Computed values

- CaFeOS in P63mc: DFT-r2SCAN total magnetic moment per atom 0.00 μ_B/atom
- Hf2Co2Si in Cmmm: DFT-r2SCAN total magnetic moment per atom 0.00 μ_B/atom
- AlCu<sub>2</sub>Ba<sub>2</sub>F<sub>11</sub> in P3<sub>2</sub>, #145: r²SCAN+U total magnetic moment per atom 0.00 μ_B/atom
- Cu<sub>3</sub>Pt<sub>4</sub>Cr in I4/mmm, #139: DFT-r2SCAN total magnetic moment per atom 0.39 μ_B/atom
- AuBa<sub>2</sub>P<sub>3</sub> in Fmmm, #69: r²SCAN+rVV10 total magnetic moment per atom 0.00 μ_B/atom
- Cs<sub>2</sub>N<sub>2</sub>Br in C2/m, #12: r²SCAN+rVV10 total magnetic moment per atom 0.00 μ_B/atom
- In<sub>2</sub>ZnRh<sub>4</sub>Fe in P4/mmm, #123: DFT-r2SCAN total magnetic moment per atom 0.57 μ_B/atom
- GdInTe2 in R-3m: r²SCAN+rVV10 total magnetic moment per atom 0.00 μ_B/atom
- Zn<sub>6</sub>PdTi<sub>5</sub> in Immm, #71: DFT-r2SCAN total magnetic moment per atom 0.08 μ_B/atom
- NaCa2MnCl8 in P2/m: r²SCAN+U+rVV10 total magnetic moment per atom 0.00 μ_B/atom
- HgCuRbF<sub>6</sub> in Imma, #74: DFT-r2SCAN total magnetic moment per atom 0.00 μ_B/atom
- InCo<sub>6</sub>Y<sub>12</sub> in Im-3, #204: DFT-r2SCAN total magnetic moment per atom 0.06 μ_B/atom
- ZnMgRbF<sub>6</sub> in Imma, #74: DFT-r2SCAN total magnetic moment per atom 0.11 μ_B/atom
- RuScAcO<sub>6</sub> in P312, #149: DFT-r2SCAN total magnetic moment per atom 0.22 μ_B/atom
- Ti7Ga2 in P-3m1: DFT-r2SCAN total magnetic moment per atom 0.17 μ_B/atom
- Pd<sub>7</sub>MnAs<sub>2</sub> in I4/mmm, #139: DFT-r2SCAN total magnetic moment per atom 0.47 μ_B/atom
- C10H12CuN4O6 in P-1: r²SCAN+rVV10 total magnetic moment per atom 0.00 μ_B/atom
- K<sub>2</sub>NpO<sub>6</sub> in C2/m, #12: DFT-r2SCAN total magnetic moment per atom 0.11 μ_B/atom
- IrCdBa<sub>2</sub>O<sub>6</sub> in Fm-3m, #225: DFT-r2SCAN total magnetic moment per atom 0.00 μ_B/atom
- Sc<sub>2</sub>Co<sub>2</sub>O<sub>7</sub> in I4<sub>1</sub>/a, #88: r²SCAN+U total magnetic moment per atom 0.00 μ_B/atom
- FeNi2 in Immm: DFT-r2SCAN total magnetic moment per atom 1.40 μ_B/atom [experiment: FeNi2 (alloy, Fm-3m): saturation moment per atom 1.444 μB (2 K, SQUID)]
- AuNpN in P4/nmm: DFT-r2SCAN total magnetic moment per atom 0.99 μ_B/atom
- AuFeCa<sub>2</sub>N in P4/mmm, #123: DFT-r2SCAN total magnetic moment per atom 0.00 μ_B/atom
- Na3Th(CO3)4 in R32: DFT-r2SCAN total magnetic moment per atom 0.05 μ_B/atom